{"formula": "hexagonal Mn2Sn3O8", "sg": "P63mc", "xc": "r2SCAN+U", "maximum magnetic moment on an individual atom [μB]": 4.21, "magnetisation μ0M [T]": 0.00, "energy of the lowest non-ferromagnetic order relative to the ferromagnetic state [meV per magnetic atom]": -9}
{"formula": "tetragonal NaGaTe2", "sg": "I-42d", "xc": "r²SCAN", "V/N [Å³/atom]": 34.0}
{"formula": "orthorhombic Sc12MgCo5", "sg": "Immm", "xc": "r²SCAN", "modulus of elasticity in shear [GPa]": 28, "elastic modulus [GPa]": 73}
{"formula": "orthorhombic Ti4Mo2Si5", "sg": "Ibam", "case": "(001) facet", "xc": "r²SCAN", "E_vac − EF [eV]": 3.64}
{"formula": "BaCdGeTe4", "sg": "Ama2", "xc": "r2SCAN+rVV10", "V/N [Å³/atom]": 36.5}
{"formula": "rhombohedral boric oxide", "sg": "R-3c", "experiment": "B2O3 (P3121): volume = 9.05 Å³/atom (diffraction)", "xc": "r²SCAN", "V/N [Å³/atom]": 13.2}
{"formula": "orthorhombic ScNbP", "sg": "Pnma", "case": "(001) facet", "xc": "r²SCAN", "E_surf [J/m2]": 1.92}
{"formula": "tetragonal La2Ni2In", "sg": "P4/mbm", "xc": "r²SCAN", "magnetic moment [μ_B/atom]": 0.00}
{"formula": "Hf2AlC MAX phase", "xc": "GGA-PBEsol", "modulus of elasticity in shear [GPa]": 111, "elastic modulus [GPa]": 264}
{"formula": "orthorhombic CaGa", "sg": "Cmcm", "case": "(010) facet", "xc": "r²SCAN", "remark": "on (010), N next to Ca, H to Ca and Ga", "r2SCAN activation energy for dissociation of adsorbed NH3 [eV]": 0.86, "Ea(NH3(g) dissociative adsorption, r2SCAN) [eV]": 0.13, "r2SCAN final-state (FS) energy of NH3 split into neighbouring adsorbates [eV]": -1.15, "r2SCAN transition-state energy for NH3 dissociation [eV]": 0.134}
{"formula": "orthorhombic Zr3RuO", "sg": "Cmcm", "case": "(130) facet", "xc": "LDA", "E_surf [J/m2]": 1.95}
{"formula": "cubic LiTiCoSi", "sg": "F-43m", "xc": "r2SCAN+rVV10", "B0 [GPa]": 166}
{"formula": "Zn2SiO4", "sg": "I-42d", "experiment": "Zn2SiO4 (willemite, R-3): density = 4 g/cm³ (specific gravity of mineral)", "xc": "r2SCAN+rVV10", "density [g/cm³]": 4.71, "energy above the convex hull of competing phases [meV/atom]": -19, "cohesive energy per atom [eV/atom]": 5.08}
{"formula": "Ag6HgSiSe6", "sg": "Pmn21", "xc": "r2SCAN+rVV10", "B0 [GPa]": 45}
{"formula": "rhombohedral MgInGaO4", "sg": "R3m", "case": "(10-11) facet", "xc": "r²SCAN", "E_surf [J/m2]": 1.19}
{"formula": "Hf3ZrO8", "sg": "I-42m", "case": "(001) surface", "xc": "r²SCAN", "E_surf [J/m2]": 1.40}
{"formula": "orthorhombic NbPd2", "sg": "Immm", "xc": "r2SCAN with the RPA's correction", "average vacancy-set energy with RPA correction [eV]": 2.41}
{"formula": "Pd5PbSi", "sg": "P4/mmm", "case": "(001) surface", "xc": "RPBE", "E_ads(H) from RPBE [eV]": -0.27, "RPBE-calculated adsorption energy E_ads for OH [eV]": 0.54, "RPBE adsorption energy of H relative to that of OH [eV]": -0.80}
{"formula": "rhombohedral Pd8Ge2As", "sg": "R-3c", "xc": "r²SCAN", "density [g/cm³]": 10.77, "energy above the convex hull of competing phases [meV/atom]": 26, "cohesive energy per atom [eV/atom]": 4.36, "total density of states (TDOS) at EF [per eV per atom]": 0.45}
{"formula": "tetragonal AgMg2AlSe4", "sg": "I-42m", "case": "(102) facet", "xc": "r2SCAN+rVV10", "E_surf [J/m2]": 0.62}
{"formula": "chalcopyrite MgSiP2", "sg": "I-42d", "experiment": "band gap = 2.34 eV (chalcopyrite, UV-vis-NIR transmittance)", "xc": "evGW0", "calculated Eg [eV]": 2.40}
{"formula": "Sb2AsS2", "sg": "C2/m", "xc": "a fit to the RPA's screening (on r2SCAN's bands)", "inverse screening length μ [Å⁻¹]": 1.23}
{"formula": "monoclinic Ta2NbC2", "sg": "C2/c", "xc": "r²SCAN", "formation energy [eV/atom]": -0.65}
{"formula": "CuGeAsTe", "sg": "Pmn21", "xc": "r²SCAN", "density [g/cm³]": 5.78, "energy above the convex hull of competing phases [meV/atom]": 16, "cohesive energy per atom [eV/atom]": 3.31, "total density of states (TDOS) at EF [per eV per atom]": 0.14}